First-principles data

| formula | space group | case | measured | functional | remark | result |
|---|---|---|---|---|---|---|
| PtNi3Zn4 | R3 | - | - | DFT (LDA) | - | density of states within about 0.2 eV of the Fermi energy 0.492 states/eV per atom |
| cubic CdTe | - | - | highest zone-centre phonon = 141 cm⁻¹ (Raman scattering) | DFT (PBEsol) | without LO-TO splitting | highest phonon wavenumber at q = 0 (without LO–TO splitting) 143 cm⁻¹ |
| Zn3Se2Te | P63mc | - | - | PET-OMAD-S+D3(BJ) (machine-learned potential) | - | bulk modulus K 61 GPa |
| calcite-type InBO3 | R-3c | -0.5% biaxial strain in the (0001) plane | - | DFT (PBEsol) | - | lattice strain perpendicular to the (0001) planes 0.622 % |
| Li3FeN2 | Ibam | - | - | DFT (PBE) | - | net magnetization 0.15 Bohr magnetons per atom |
| theta-Al2O3 | C2/m | - | Al2O3 (corundum, R-3c): highest zone-centre phonon = 751 cm⁻¹ (ceramic, Raman backscattering) | PET-OMAD-S (machine-learned potential) | without LO-TO splitting | highest phonon wavenumber at q = 0 (without LO–TO splitting) 812 cm⁻¹ |
| Cu3Bi | Fm-3m | - | - | DFT (PBE) | - | E_form 0.34 eV per atom |
| Sn | Pm-3m | at 8 GPa | Sn (β (white, body-centred tetragonal), I41/amd) at ambient pressure: density = 7.29 g/cm³ | DFT (PBEsol) | - | a-axis length 2.918 Å; theoretical density 7.935 g/cm³; mean nearest-neighbor separation 2.918 Å; shortest Sn nearest-neighbour distance 2.918 Å; maximum first-shell bond length around tin 2.918 Å; volumetric change -10.39 % |
| LaSb3O9 | C2221 | - | - | DFT (PBEsol) | - | calculated band-gap energy 1.63 eV |
| Sn2Si3Ge5 | I-4m2 | -2.4% uniaxial strain along [110] | - | MS2 | - | strain energy per atom 3.892 meV/atom; uniaxial stress σ (positive in tension) -2.116 GPa |
| Mg2CdHg2Se5 | I-4m2 | - | - | DFT (LDA) | - | C13 48.47 GPa; C33 61.72 GPa; C44 22.58 GPa; VRH Poisson's ratio 0.372; isotropic aggregate VP 3.554 km s⁻¹; transverse wave speed cT in a polycrystalline solid 1.605 km s⁻¹ |
| CSiO4 | I41md | +1.2% uniaxial strain along [110] | - | mBJ | - | average electron effective mass 0.49 m0 |
| Al3As2Sb | I-4m2 | - | - | PBE+D4 | - | lowest Γ-point phonon frequency excluding acoustic modes (imaginary reported as negative) 68.51 cm⁻¹ |
| zinc-blende AlN | - | - | AlN (F-43m): static permittivity = 8.07 (film, from the ellipsometric dielectric function) | DFT (LDA) | - | static dielectric constant 8.3 |
| ordered Zr0.25Ti0.75O2 | P2 | +1.6% strain along the [001] axis, no transverse cell relaxation | - | DFT (r2SCAN) | - | direction-averaged hole mass mh (harmonic mean) 2.001 m0; strain energy per atom 3.047 meV/atom; uniaxial stress σ (positive in tension) 5.620 GPa |
| ordered Mg0.75Zn0.25S | C2/m | +2.4% (010) biaxial strain | - | DFT (r2SCAN) | - | maximum first-shell bond length around zinc 2.650 Å; lattice strain perpendicular to the (010) planes -1.247 % |
| SnSi3C2Ge2 | Pmm2 | +1% biaxial strain in the (001) plane | - | DFT (PBEsol) | - | volume 16.8 Å³ per atom |
| SrCo4Pb2 | Fmmm | - | - | DFT (PBE) | - | E_form 0.16 eV per atom |
| monoclinic K2SnBr6 | - | -1.5% (001) biaxial strain, out-of-plane dimension fixed | - | r2SCAN+rVV10 | - | average electron effective mass 0.60 m0 |
| PbMnSe2 | I41/amd | - | - | hybrid DFT (HSE06) | - | maximum local spin moment 4.528 μ_B |
| ordered Sn0.25Si0.75O2 | P3m1 | - | - | DFT (PBEsol) | - | calculated band-gap energy 3.21 eV |
| rock-salt MgO | - | - | volume = 9.35 Å³/atom (300 K, diffraction) | SCAN | - | volume 9.3 Å³ per atom |
| Li16Sb2N8O | R-3 | - | - | SevenNet-0 (machine-learned potential) | - | lowest Γ-point phonon frequency excluding acoustic modes (imaginary reported as negative) 117.1 cm⁻¹ |
| MgCd3S2Se2 | Cm | -3% (001) biaxial strain, out-of-plane dimension fixed | - | DFT (r2SCAN) | - | direction-averaged hole mass mh (harmonic mean) 0.357 m0 |